First-principles data

Q: What does PBE give for Ni2Cr3CGe3 (P6_3/mcm)?
A: The a-axis length is 6.971 Å and the lattice constant c is 5.060 Å.

Task: estimate the r2SCAN result for In3NP2 (Pm) (-1.6% biaxial strain in the (001) plane).
Answer: a-axis length 6.749 Å, unit-cell edge length b 3.895 Å, lattice constant c 9.768 Å, D_calc 5.438 g/cm³, ⟨dNN⟩ 2.315 Å and shortest In nearest-neighbour distance 2.181 Å

Task: estimate the r2SCAN result for Al6MoO12 (R-3).
Answer: a-axis length 8.590 Å, lattice constant c 8.039 Å, D_calc 4.362 g/cm³, ⟨dNN⟩ 1.863 Å, shortest O nearest-neighbour distance 1.840 Å and distance from oxygen to the furthest atom in its first coordination sphere 2.018 Å

Q: What does PBE give for HoSmCr8Si2 (P6/mmm)?
A: The a-axis length is 5.176 Å and the lattice constant c is 7.772 Å.

Measurements on unstrained Cu2FeSnS4 (stannite, I-42m) find a density of 4.4 g/cm³ (mineral specific gravity).
Task: estimate the PBE result for CFTS (Fmm2) (-1.5% biaxial strain in the (001) plane).
Answer: a-axis length 7.613 Å, unit-cell edge length b 7.620 Å, lattice constant c 10.94 Å, D_calc 4.501 g/cm³, ⟨dNN⟩ 2.313 Å and shortest Fe nearest-neighbour distance 2.280 Å

Q: What does PBEsol give for TaNbC (P3m1) (+1% uniaxial strain along [1-100])?
A: The a-axis length is 3.122 Å, the lattice constant c is 4.924 Å, the D_calc is 11.49 g/cm³, the ⟨dNN⟩ is 2.178 Å, the shortest C nearest-neighbour distance is 2.176 Å and the distance from carbon to the furthest atom in its first coordination sphere is 2.192 Å.

When TlInSe2 (I4/mcm) is measured, a = 8.064, c = 6.833 Å (diffraction) and the density is 7.18 g/cm³ (tetragonal, single crystal, 293 K).
Q: What does r2SCAN give for tetragonal TlInSe2 (I4/mcm)?
A: The a-axis length is 8.172 Å, the lattice constant c is 6.904 Å, the D_calc is 6.873 g/cm³ and the ⟨dNN⟩ is 2.831 Å.

Q: What does r2SCAN give for Au4N3Br2Cl (C2) (+1.5% uniaxial strain along [100])?
A: The a-axis length is 11.63 Å, the unit-cell edge length b is 5.164 Å, the lattice constant c is 8.280 Å, the D_calc is 8.535 g/cm³, the ⟨dNN⟩ is 2.159 Å and the shortest N nearest-neighbour distance is 2.003 Å.

Q: What does PBE give for Pb2SbNbO6 (Amm2)?
A: The a-axis length is 8.003 Å, the unit-cell edge length b is 6.229 Å, the lattice constant c is 7.726 Å, the D_calc is 6.252 g/cm³, the ⟨dNN⟩ is 2.004 Å and the shortest O nearest-neighbour distance is 1.829 Å.

Q: What does PBEsol give for Cd2ZnSeTe2 (P3m1) (-0.75% biaxial strain in the (0001) plane)?
A: The a-axis length is 4.361 Å, the lattice constant c is 10.86 Å, the D_calc is 5.798 g/cm³, the ⟨dNN⟩ is 2.634 Å, the shortest Zn nearest-neighbour distance is 2.622 Å and the distance from zinc to the furthest atom in its first coordination sphere is 2.651 Å.

Q: What does r2SCAN give for Pb3Ti2SnO9 (P4/mmm) (at 3 GPa)?
A: The a-axis length is 3.974 Å, the lattice constant c is 11.87 Å, the D_calc is 8.680 g/cm³ and the ⟨dNN⟩ is 2.123 Å.

Q: What does r2SCAN give for Pb2TiBiO6 (Fm-3m) (at 4 GPa)?
A: The a-axis length is 8.198 Å, the D_calc is 9.251 g/cm³ and the ⟨dNN⟩ is 2.152 Å.

Task: estimate the PBE result for In3Ga2As5 (Cm) (-3% biaxial strain in the (100) plane).
Answer: a-axis length 14.13 Å, unit-cell edge length b 4.120 Å, lattice constant c 10.09 Å, D_calc 5.470 g/cm³, ⟨dNN⟩ 2.512 Å and shortest As nearest-neighbour distance 2.444 Å

Task: estimate the PBE result for CdZnS2 (P3m1).
Answer: a-axis length 4.007 Å, lattice constant c 19.87 Å, D_calc 4.363 g/cm³, ⟨dNN⟩ 2.420 Å, shortest S nearest-neighbour distance 2.347 Å and distance from sulfur to the furthest atom in its first coordination sphere 2.554 Å

Q: What does PBEsol give for LaSb2NiO6 (R3) (at 7.5 GPa)?
A: The a-axis length is 5.660 Å, the lattice constant c is 13.58 Å, the D_calc is 7.102 g/cm³, the ⟨dNN⟩ is 2.110 Å and the average distance from the Ni site to its 6 nearest neighbors is 2.082 Å.

Q: What does PBE give for RuCo4Si10 (C2/m) (+0.75% uniaxial strain along [010])?
A: The a-axis length is 12.21 Å, the unit-cell edge length b is 3.838 Å, the lattice constant c is 9.193 Å, the D_calc is 5.171 g/cm³, the ⟨dNN⟩ is 2.305 Å and the shortest Co nearest-neighbour distance is 2.273 Å.